Simulation summary

Within DFT-r2SCAN, Co$_3$In$_2$Te$_2$ (No. 166) (no spin) is found to have a cell volume per atom of 18.7 A^3/atom. rock-salt yttrium monoselenide (-3% biaxial strain in the (001) plane) was studied in MACE-MPA-0 (machine-learned potential) (remark: without LO-TO splitting), where its highest phonon wavenumber at q = 0 (without LO–TO splitting) equals 210 cm^-1. NaCu$_3$Ru$_2$S$_6$ (No. 12) was studied in DFT-PBE, where its density of states N(E) averaged over approximately E$_F$ ± 0.4 eV equals 0.530 states/eV per atom. fluorite-type nickel disilicide was studied in PET-MAD-S 1.6 (machine-learned potential) (remark: without LO-TO splitting), where its highest phonon wavenumber at q = 0 (without LO–TO splitting) equals 329 cm^-1. Ba$_2$CaWO$_6$ (barium calcium tungstate) (No. 87) was studied in DFT (LDA), where its low-frequency dielectric constant equals 24.6. TiVFe$_2$ (No. 123) was studied in DFT (LDA), where its density of states N(E) averaged over approximately E$_F$ ± 0.2 eV equals 1.070 states/eV per atom, its average Fermi velocity equals 2.175 10⁵ m/s, its spin polarization ratio near the Fermi energy equals 43.03 % and its maximum spin magnetic moment on a single atom equals 0.356 Bohr magnetons. Within PET-MAD-S 1.6 (machine-learned potential), La$_2$Cl$_3$Br$_3$ (No. 174) is found to have a B$_0$ of 33 GPa. Within rSCAN, GeSi$_7$ (No. 160) is found to have a calculated smallest direct gap of 1.547 eV. HfMoN$_2$ (No. 187) was studied in DFT-PBE, where its density of states N(E) averaged over approximately E$_F$ ± 0.2 eV equals 0.424 states/eV per atom and its average Fermi velocity equals 4.566 10⁵ m/s. Within PET-OMat-S (machine-learned potential), ZrTa$_5$C$_6$ (No. 164) is found to have a C$_{44}$ of 214.9 GPa, a Poisson's ratio from the Hill-averaged bulk and shear moduli of 0.241, an aggregate compressional wave velocity V$_P$ of 6.457 km s⁻¹, a transverse sound velocity v$_t$ of the polycrystalline aggregate of 3.774 km s⁻¹ and a θ$_D$ from the mean sound velocity of 552.3 K. Within DFT-PBEsol, AgS (C2/c) (-1.6% biaxial strain in the (001) plane) is found to have a maximum distance from S to its first-shell neighbors of 2.510 Å and an ε$_⊥$ (normal to the (001) plane) of 1.946 %. TiAl (titanium aluminide) (No. 187) was studied in DFT-r2SCAN, where its density of states N(E) averaged over approximately E$_F$ ± 0.2 eV equals 1.154 states/eV per atom and its average Fermi velocity equals 3.149 10⁵ m/s. hexagonal molybdenum phosphide (-1% biaxial strain in the (0001) plane) was studied in revPBE, where its density of states N(E) averaged over approximately E$_F$ ± 0.2 eV equals 0.391 states/eV per atom, its average Fermi velocity equals 6.178 10⁵ m/s, its energy difference ΔE with respect to the unstrained lattice equals 3.231 meV atom⁻¹ and its ⟨σ$_∥$⟩ (tension positive) equals -3.609 GPa. Within GFN1-xTB (tight binding), Zr2SeS (Imm2) is found to have a density of states N(E) averaged over approximately E$_F$ ± 0.2 eV of 1.723 states/eV per atom, an average Fermi velocity of 0.560 10⁵ m/s, a shear modulus (VRH average) of 32.24 GPa, a polycrystalline Young's modulus (Hill) of 81.73 GPa, a Poisson's ratio from the Hill-averaged bulk and shear moduli of 0.267 and an aggregate compressional wave velocity V$_P$ of 4.179 km s⁻¹. GaAl$_2$BAs$_4$ (No. 8) was studied in HSE06@PBE, where its calculated smallest direct gap equals 0.867 eV. Within PET-MAD-S 1.6 (machine-learned potential), Ca$_3$BN$_2$Br$_3$ (No. 155) (+3% biaxial strain in the (0001) plane) is found to have an energy difference ΔE with respect to the unstrained lattice of 5.995 meV atom⁻¹ and a ⟨σ$_∥$⟩ (tension positive) of 1.248 GPa. Mn$_3$Cu$_3$CdAl$_5$ (No. 99) was studied in DFT-PBE, where its magnetic moment per atom equals 0.56 μB per atom. BaSrHf2O6 (P4/mmm) (P4/mmm order with 67% unlike pairs) was studied in MACE-MPA-0 (machine-learned potential), where its cell volume per atom equals 14.5 A^3/atom. ScAl$_3$C$_3$ (No. 194) (+2.25% biaxial strain in the (0001) plane, other dimensions held) was studied in DFT-PBEsol, where its calculated energy band gap equals 0.00 eV. Within B3LYP, KAg2PS4 (I-42m) (+3% biaxial strain in the (100) plane) is found to have a calculated energy band gap of 2.70 eV. In experiments on unstrained KAg2PS4 (I-42m), the optical gap is 2.92 eV (at an unstated temperature, from a Tauc plot). Within TPSS, W3Mo2 (Fmmm) (-2.4% biaxial strain in the (100) plane) is found to have a density of states N(E) averaged over approximately E$_F$ ± 0.2 eV of 0.501 states/eV per atom. Within MS2, cubic lead titanate (No. 221) is found to have a harmonic average of the effective mass of holes over crystal directions of 0.412 m₀. Within GFN1-xTB (tight binding), Sn$_3$Ge$_5$ (No. 156) (-0.5% biaxial strain in the (0001) plane) is found to have a cell volume per atom of 27.3 A^3/atom. Within DFT-PBEsol, Sr3HfTi2O9 (Cmmm) is found to have an electron band mass of 0.62 m₀.